DFT results

Fe₂GaSi [P6̄m2, #187]; MACE-MPA-0 (machine-learned potential); incompressibility: 137 GPa
wurtzite magnesium telluride [P6₃mc, #186]; GW (G₀W₀@PBE); calculated smallest valence-to-conduction band gap at the same k-point: 3.742 eV; vs experiment: band gap = 3.49 eV (β, wurtzite, direct)
plumbous oxide, 2D sheet; HSE06; calculated smallest valence-to-conduction band gap at the same k-point: 3.398 eV
Hf₂ZrO₆ [P3̄m1, #164]; PBEsol; calculated smallest valence-to-conduction band gap at the same k-point: 3.558 eV
CaZrAl8 [C2/m]; r2SCAN; average of the 20 shortest interatomic distances from the Ca site: 3.608 angstrom
MoSTe, 2D sheet; Stillinger-Weber (force field) (remark: without LO-TO splitting); highest-frequency Γ mode without LO–TO splitting: 485 cm⁻¹
Ba4Se3O [Pm-3m]; MACE-MPA-0 (machine-learned potential); incompressibility: 42 GPa
K₂TaNbO₆ [Pm, #6]; HSE03; calculated smallest valence-to-conduction band gap at the same k-point: 3.395 eV
C11b tungsten silicide, +2% isotropic strain within the (001) plane; PBE; (001) out-of-plane strain: -0.637 %
GeSc₂Te₄ [I4̄m2, #119]; PBEsol; V/N: 28 Å³/atom
rock-salt caesium bromide [Fm3̄m, #225]; PBEsol (remark: without LO-TO splitting); highest-frequency Γ mode without LO–TO splitting: 72 cm⁻¹; vs experiment: CsBr (Pm-3m): highest zone-centre phonon = 76.39 cm⁻¹ (measured phonon dispersion)
ordered Sb₂S₁.₅Te₁.₅ [Immm, #71], under an applied pressure of 4 GPa; PBEsol; density of states N(E) averaged over approximately EF ± 0.2 eV: 0.578 states/eV per atom
InGaAlP₃ [Imm2, #44]; GFN1-xTB (tight binding); Hill-averaged shear modulus GH: 33.67 GPa; Hill-averaged Young's modulus: 87.39 GPa; Poisson's ratio from the Hill-averaged bulk and shear moduli: 0.298; calculated Vickers hardness (empirical relation): 5.085 GPa; longitudinal sound velocity vl (polycrystalline): 5.665 km s⁻¹; isotropic aggregate VS: 3.041 km s⁻¹
NiFe₂Co [I4/mmm, #139]; MACE-MPA-0 (machine-learned potential); softest optical mode frequency at q = 0 (negative if unstable): 142.6 cm⁻¹
Hg₄TeSeS₂ [Cm, #8]; PBEsol; V/N: 28 Å³/atom
Ti2VTa2C5 [R-3m], +1.5% biaxial strain in the (0001) plane; r2SCAN; V/N: 11 Å³/atom